At the GGA-PBEsol level, lithium iron(III) oxide (LiFeO2) (I41/amd) shows a total magnetic moment per atom of 0.0 μ_B/atom. Measurements on unstrained Fe4N (Pm-3m) find a saturation moment per atom of 1.77 μB. At the GGA-PBEsol level, tetrairon nitride (Fe4N) (Pm-3m) (ε_[001] = +0.5%, uniaxial) (remark: doubtful) shows a total magnetic moment per atom of 1.6 μ_B/atom. At the GGA-PBEsol level, IrRhCo2 (R-3m) (strained +0.75% in shear between [0001] and [1-100]) shows a total magnetic moment per atom of 1.0 μ_B/atom. According to r²SCAN, Bi2FeAlO6 (R3) ((0001) in-plane biaxial strain of +3%, no out-of-plane cell relaxation) (remark: not the ground state) has a total magnetic moment per atom of 0.5 μ_B/atom. According to GGA-PBEsol, Dy2CF2 (P-3m1) has a total magnetic moment per atom of 2.0 μ_B/atom. According to BLYP, Co3Pt2Cu3 (P-4m2) has a total magnetic moment per atom of 0.7 μ_B/atom. According to PBEsol+D3(BJ), CdCuGeSiO6 (R3) has a total magnetic moment per atom of 0.1 μ_B/atom. At the rev-vdW-DF2 level, PbNiCl4 (C2/m) (-4.5% biaxial strain parallel to (100)) shows a total magnetic moment per atom of 0.3 μ_B/atom. According to GGA-PBE, VZr2N3 (I4/mmm) has a total magnetic moment per atom of 0.3 μ_B/atom. According to optB88-vdW, Fe6PdNi (P4/mmm) ((001) in-plane biaxial strain of -4.5%, no out-of-plane cell relaxation) has a total magnetic moment per atom of 1.9 μ_B/atom. According to PBE+U, K2VSi2O7 (C2/c) has a total magnetic moment per atom of 0.1 μ_B/atom. At the rev-vdW-DF2 level, cobalt iodide (CoI2) (P-3m1) shows a total magnetic moment per atom of 0.3 μ_B/atom. According to DFT-LDA, CoPt2RuSi4 (Pm) (at 6 GPa) has a total magnetic moment per atom of 0.0 μ_B/atom. At the GGA-PBE level, Fe2Pd7Cu19 (P4mm) shows a total magnetic moment per atom of 0.2 μ_B/atom. According to GGA-PBE, CoCu (P4/nmm) has a total magnetic moment per atom of 0.8 μ_B/atom. In the lab, FeCo2Ge (Fm-3m) shows a saturation moment per atom of 1.425 μB (full-Heusler). According to GGA-PBE, full-Heusler FeCo2Ge has a total magnetic moment per atom of 1.4 μ_B/atom.